Q: What does r2SCAN meta-GGA give for LuScCu<sub>2</sub>O<sub>4</sub> (#164)?
A: The calculated band gap is 2.70 eV.

Q: What does DFT-LDA give for Hf<sub>2</sub>GeS<sub>4</sub>Se<sub>2</sub> (#8) (-1.5% uniaxial strain along [010], other dimensions held)?
A: The energy relative to the unstrained cell is 2.194 meV/atom and the uniaxial stress, positive in tension is -1.948 GPa.

Q: What does PET-OMAD-S (machine-learned potential) give for Sr<sub>2</sub>ZnSi (#38)?
A: The bulk modulus is 33 GPa.

Q: What does r2SCAN meta-GGA give for SrN6 (Fddd) (remark: without LO-TO splitting)?
A: The highest zone-center phonon is 2183 cm-1.

Task: estimate the HSEsol result for antiperovskite Mn<sub>3</sub>SnN.
Answer: density of states within about 0.4 eV of the Fermi level 0.370 states/eV per atom, spin polarisation near the Fermi level 22.57 % and largest spin moment on one atom 4.143 μB
In the lab, it shows an ordered moment of 2.5 μB (powder, for Mn, 250 K, neutron diffraction).

Q: What does PET-OMAD-S (machine-learned potential) give for metallic lithium (#229)?
A: The volume is 20.2 Å³/atom.
Experiment gives Li (Im-3m) a volume of 21.61 Å³/atom (293 K, diffraction).

Task: estimate the DFT (PBEsol) result for AgSnGaF<sub>6</sub> (#149) (at 20 GPa) (remark: without LO-TO splitting).
Answer: highest zone-center phonon 567 cm-1

Task: estimate the PET-MAD-S 1.6 (machine-learned potential) result for CdAl<sub>2</sub>Te<sub>4</sub> (#111).
Answer: volume 32.8 Å³/atom

Task: estimate the PET-OMat-S (machine-learned potential) result for TiCoGe (#189) (remark: without LO-TO splitting).
Answer: highest zone-center phonon 303 cm-1

Q: What does HSE06 hybrid DFT give for SrMg<sub>2</sub>PtZn (#107)?
A: The density of states within about 0.2 eV of the Fermi level is 0.401 states/eV per atom.

Task: estimate the r2SCAN0 result for wurtzite zinc telluride (#186) (+1.2% biaxial strain in the (0001) plane).
Answer: calculated band gap 3.20 eV
In experiments on ZnTe (P63mc), the band gap is 2.3 eV (nanostructure, micro-photoluminescence of single nanowires at room temperature).

Task: estimate the HSE06 hybrid DFT result for HfTaSi (#46).
Answer: density of states within about 0.2 eV of the Fermi level 0.426 states/eV per atom

Task: estimate the DFT (PBEsol) result for Ta<sub>3</sub>Au<sub>2</sub> (#139).
Answer: bulk modulus 216 GPa

Task: estimate the rev-vdW-DF2 result for Sr<sub>2</sub>Ca<sub>2</sub>Ru<sub>4</sub>SiGe<sub>3</sub> (#107).
Answer: density of states within about 0.4 eV of the Fermi level 0.442 states/eV per atom

Task: estimate the r2SCAN meta-GGA result for Sc<sub>2</sub>CSb (#194) (on the lattice of Ti2CSb).
Answer: lowest optical phonon at the zone centre (negative if imaginary) 90.69 cm⁻¹

Task: estimate the LAK result for HfPd<sub>2</sub>Si (#194).
Answer: density of states within about 0.2 eV of the Fermi level 0.637 states/eV per atom

Task: estimate the DFT (PBEsol) result for Nb2MoRu (Fm-3m).
Answer: density of states within about 0.2 eV of the Fermi level 0.524 states/eV per atom, mean Fermi velocity 3.640 10⁵ m/s, shear modulus (Hill average) 109.7 GPa, Young's modulus (Hill average) 286.9 GPa, elastic constant C11 457.5 GPa and elastic constant C12 144.5 GPa

Task: estimate the r2SCAN meta-GGA result for Ga<sub>4</sub>GeBi<sub>2</sub>Se (#121).
Answer: density 6.331 g/cm³, mean distance to the nearest neighbour 2.552 Å, lattice constant a 6.050 Å, lattice constant c 12.16 Å and mean distance from the Bi site to its 4 nearest neighbours 2.700 Å

Task: estimate the PET-MAD-S 1.6+D3(BJ) (machine-learned potential) result for CsMgH<sub>2</sub>F (#123).
Answer: volume 14.8 Å³/atom

Task: estimate the DFT (PBEsol) result for Cs3RbPd2Te4 (C2) (at 4 GPa) (remark: doubtful).
Answer: static dielectric constant 10.1

Task: estimate the r2SCAN meta-GGA result for Sn2GeSi5 (R3m).
Answer: formation energy 0.14 eV/atom

Q: What does r2SCAN meta-GGA give for RuNi<sub>2</sub>AgAl<sub>4</sub> (#123)?
A: The formation energy is -0.49 eV/atom.

Task: estimate the DFT-LDA result for Sn2PtSe6 (P-31m) (+1.5% biaxial strain in the (0001) plane).
Answer: calculated band gap 0.18 eV

Task: estimate the PET-OMat-S (machine-learned potential) result for chalcopyrite GaAlAs<sub>2</sub>.
Answer: formation energy -0.40 eV/atom